Simulation summary

[hybrid DFT (HSE06)] zirconium osmium arsenide (ZrOsAs) [P6̄2m], (101̄0) surface plane, 17.0-Å-thick slab: theoretical electronic band gap = 0.00 eV; vs measured: bulk ZrOsAs (C22 (Fe2P type), P-62m): band gap 0 eV (a metal, no gap)
[hybrid DFT (HSE06)] rhodium manganese nickel selenide (RhMnNi₂Se₈) [C2/m] (remark: not the ground state): theoretical electronic band gap = 0.00 eV
[HSEsol] LaNi₂Ga intermetallic [P6₃/mmc], (101̄0) surface plane, 7.2-Å-thick slab: theoretical electronic band gap = 0.00 eV
[hybrid DFT (HSE06)] cobalt silicide (Co₃Si) [Cmcm], (0 1 0) surface plane, 11.0-Å-thick slab: theoretical electronic band gap = 0.00 eV; vs measured: bulk Co3Si (phase not stated): band gap 0 eV (metallic, no gap)
[HISS] Zr₄OsRu₃Fe₄Sn₄ [P4̄3m]: theoretical electronic band gap = 1.68 eV
[hybrid DFT (HSE06)] Cu₂MnSiS₄ [I4̄2m], (1 0 0) surface plane, 10.6-Å-thick slab: theoretical electronic band gap = 1.31 eV
[HSE12] BaRh₂In intermetallic, (101̄0) surface slab, roughly 12 angstroms thick, using the ordered phase's crystallographic axes: theoretical electronic band gap = 0.00 eV
[hybrid DFT (HSE06)] Y8Al [I4/mmm]: theoretical electronic band gap = 0.00 eV
[SCAN] Zn₂Cd₂STe₃ [Cmm2]: theoretical electronic band gap = 0.94 eV
[hybrid DFT (HSE06)] Ca₂Cu₃ intermetallic, (101̄0) surface slab, ~11 Å thick: theoretical electronic band gap = 0.00 eV
[hybrid DFT (HSE06)] LaYSbO2 [I4mm], (100) surface, 5.9 Å film: theoretical electronic band gap = 0.00 eV
[HISS] V₂OF₄ [C2/c]: theoretical electronic band gap = 3.99 eV
[hybrid DFT (HSE06)] TaRuCo₂ intermetallic [I4/mmm], (1 0 0) surface plane, 7.4-Å-thick slab: theoretical electronic band gap = 0.00 eV
[hybrid DFT (HSE06)] CoPbO₆At [P312]: theoretical electronic band gap = 1.36 eV
[PBEsol+D3(BJ)] MgCu₂Zn₄ intermetallic [R3̄m], (0001) surface plane, 18.5-Å-thick slab: theoretical electronic band gap = 0.00 eV
[hybrid DFT (HSE06)] Ta3W2Mo3 [Immm], (010) surface, 11.2 Å film: theoretical electronic band gap = 0.00 eV
[DFT (r2SCAN)] Sc2Cu4Al5Ga [Cmmm]: theoretical electronic band gap = 0.00 eV
[PBEsol+DMFT] FeNi₅ intermetallic [Cmmm], (0 1 0) surface plane, 15.6-Å-thick slab: theoretical electronic band gap = 0.00 eV
[r2SCAN+rVV10+SOC] La2PtN2 [I4/mmm]: theoretical electronic band gap = 0.00 eV
[TM] scandium gallium aluminum nitride (Sc₂Ga₃AlN₆) [Cmmm], (0 1 0) surface plane, 12.8-Å-thick slab: theoretical electronic band gap = 0.56 eV
[hybrid DFT (HSE06)] LiAgSO₄ [I4̄], (1 0 0) surface plane, 12.7-Å-thick slab: theoretical electronic band gap = 4.71 eV
[hybrid DFT (HSE06)] copper zinc tin sulfide (Cu₂ZnSnS₄) [Pmc2₁]: theoretical electronic band gap = 0.82 eV
[hybrid DFT (HSE06)] yttrium scandium telluride (Y₂ScTe₂) [P4/mbm], (1 0 0) surface plane, 12.0-Å-thick slab: theoretical electronic band gap = 0.00 eV
[DFT (r2SCAN)] lanthanum gallium antimonide (La₆GaSb₂) [P6̄2m], (101̄0) surface plane, 14.7-Å-thick slab: theoretical electronic band gap = 0.00 eV
[DFT (r2SCAN)] lead hafnium oxide (PbHfO₃) [R3̄], (101̄1) surface plane, 13.9-Å-thick slab: theoretical electronic band gap = 2.95 eV; vs measured: bulk PbHfO3 (perovskite, Pbam): band gap 3.4 eV (optical measurement)
[WC] scheelite LiLuF₄, (1 0 1) surface plane, 9.2-Å-thick slab: theoretical electronic band gap = 6.46 eV; vs measured: bulk LiLuF4 (scheelite, I41/a): band gap 10.4 eV (single crystal)
[HSE12] Al₆AsSb₅ [C2], (1 0 0) surface plane, 6.4-Å-thick slab: theoretical electronic band gap = 0.88 eV
[hybrid DFT (HSE06)] ordered W₀.₅Mo₀.₅C [Imm2], (1 0 0) surface plane, 5.8-Å-thick slab: theoretical electronic band gap = 0.00 eV; vs measured: bulk W0.5Mo0.5C (hexagonal, P-6m2): band gap 0 eV (a metal, no gap)
[DFT-PBEsol] Mg₃La₃IrPd₂ intermetallic [P6̄2m], (101̄0) surface plane, 13.0-Å-thick slab: theoretical electronic band gap = 0.00 eV
[HSE06+D3] TaNb₂Se₆H₃ [Cm]: theoretical electronic band gap = 2.13 eV
[HSE12] titanium platinum selenide (Ti₂Pt₃Se₁₀) [C2/m], atomically thin sheet, 2-layer stack: theoretical electronic band gap = 0.97 eV
[HISS] V₃Cr intermetallic [P4/mmm]: theoretical electronic band gap = 0.00 eV